Calculations on β-tritin tetranitride (-3% uniaxial deformation along [0001]) with CHGNet 0.3.0+D3(BJ) (machine-learned potential) yield a volume of 16.9 Å³ per atom.
With rSCAN, we obtain for Fe3Co2Pt in P-3m1 a volume of 12.4 Å³ per atom.
With MACE-MPA-0 (machine-learned potential), we obtain for Mg5ZnSe6 in P4/mmm a volume of 20.6 Å³ per atom.
Calculations on YLuAl2O6 in P-3m1 (+2.4% uniaxial deformation along [0001]) with MACE-MPA-0+D3(BJ) (machine-learned potential) yield a volume of 11.6 Å³ per atom.
With PET-OMAD-S+D3(BJ) (machine-learned potential), we obtain for Cs2Pb2Cl3I3 in Pmm2 (P = 0.5 GPa) a volume of 39.2 Å³ per atom.
Calculations on PbCdTe2 in C2/m (-0.5% isotropic strain within the (001) plane) with PBEsol yield a volume of 29.9 Å³ per atom.
With SevenNet-l3i5 (machine-learned potential), we obtain for B2 LiPd a volume of 13.5 Å³ per atom. Experimentally, it has a volume of 13.31 Å³/atom (diffraction).
Calculations on GeSn3O8 in Cmmm with PBEsol yield a volume of 11.5 Å³ per atom.